PBEsol predicts that Fe2Si2Zr [#139] has a volume of 13.5 Å^3/atom. In the lab, NbAs (I41md) shows a volume of 17.39 Å³/atom (diffraction). LAK predicts that NbAs [I41md] has a volume of 18.1 Å^3/atom. In the lab, C4Cl4S3 (P-1) shows a volume of 21.18 Å³/atom (180 K, diffraction). HSE06+D3 gives C4Cl4S3 [P-1] a volume of 22.6 Å^3/atom. Measurements on GeTe (Fm-3m) find a volume of 27.27 Å³/atom (diffraction). PBEsol gives cubic GeTe [Fm-3m] a volume of 25.6 Å^3/atom. Experimentally, C20H8N2S4 (P21) has a volume of 12.16 Å³/atom (298 K, diffraction). HSE06+D3(BJ) gives C20H8N2S4 [P21] a volume of 11.9 Å^3/atom. LDA gives Al2GaP3 [#9] (under uniaxial strain of -2% in the [100] direction) a volume of 19.9 Å^3/atom. PBEsol gives GaN7Sc5Y [#160] a volume of 11.4 Å^3/atom. PBEsol predicts that AlC2N2V3 [#187] has a volume of 8.9 Å^3/atom. SevenNet-l3i5 (machine-learned potential) predicts that Ga2Ni2ScSr [#164] has a volume of 19.4 Å^3/atom. PBEsol predicts that AsGaInSb [#8] (at 2 GPa) has a volume of 27.4 Å^3/atom. In the lab, As3RbZn4 (P4/mmm) shows a volume of 22.52 Å³/atom (200 K, diffraction). PBEsol predicts that As3RbZn4 [#123] has a volume of 21.7 Å^3/atom. PBEsol gives V3Cu [Pm-3m] a volume of 12.7 Å^3/atom. PET-MAD-S 1.6 (machine-learned potential) gives Bi2Cs2Lu2S [#139] a volume of 38.3 Å^3/atom. PBEsol predicts that AsCsK2O4 [#121] has a volume of 20.0 Å^3/atom. SCAN0 predicts that Al2GeS [#122] (at 4 GPa) has a volume of 20.5 Å^3/atom. rVV10 gives Cl5HSi2 [#14] (under uniaxial strain of +1.2% in the [001] direction) a volume of 25.6 Å^3/atom. When unstrained MoO3 (Pnma) is measured, the volume is 12.69 Å³/atom (diffraction). rev-vdW-DF2 gives MoO3-II [#11] ((001) biaxial strain, ε = -0.5%) a volume of 12.7 Å^3/atom. LDA gives IrMn3 [#194] a volume of 11.0 Å^3/atom. PBEsol gives LiAgCu4Ga2S8 [Amm2] (+2% biaxial strain in the (010) plane) a volume of 18.8 Å^3/atom. PBEsol predicts that Al7Co3Ni2Pt2 [#10] has a volume of 12.3 Å^3/atom. HSE06 predicts that S2SbSc4 [#63] ((001) biaxial strain, ε = -3%) has a volume of 19.6 Å^3/atom. r2SCAN gives Bi2Lu3P [#164] a volume of 26.6 Å^3/atom. PET-OMAD-S+D3(BJ) (machine-learned potential) gives SSe9Zr5 [#156] (at 3 GPa) a volume of 21.1 Å^3/atom. HSE06 predicts that Al5Ni2Pt [#44] has a volume of 13.4 Å^3/atom. r2SCAN+rVV10 gives C4H2N2Te4 [#14] (at 4.5 GPa) a volume of 15.8 Å^3/atom. PBEsol predicts that In6PBi2Sb3 [Cm] (+2% uniaxial strain along [001]) has a volume of 34.2 Å^3/atom. PET-OMAD-S (machine-learned potential) gives Al3In4N7 [#160] a volume of 10.7 Å^3/atom. In experiments on unstrained Cl3NY2 (C2/m), the volume is 21.86 Å³/atom (diffraction). PBEsol gives β-Cl3NY2 [#12] (under uniaxial strain of +2.4% in the [010] direction) a volume of 22.4 Å^3/atom. r2SCAN gives RhTiV [#13] ((001) biaxial strain, ε = -1.5%) a volume of 14.2 Å^3/atom. Experiment gives unstrained CCuNS (Pbca) a volume of 16.53 Å³/atom (diffraction). PET-OMat-S (machine-learned potential) predicts that β-CCuNS [#160] ((10-10) biaxial strain, ε = -2%) has a volume of 17.2 Å^3/atom. r2SCAN predicts that CrSi2-type Al2W has a volume of 15.2 Å^3/atom. r2SCAN predicts that Ba2GaMg4Sn3 [#115] (under uniaxial strain of +1.5% in the [001] direction) has a volume of 28.6 Å^3/atom.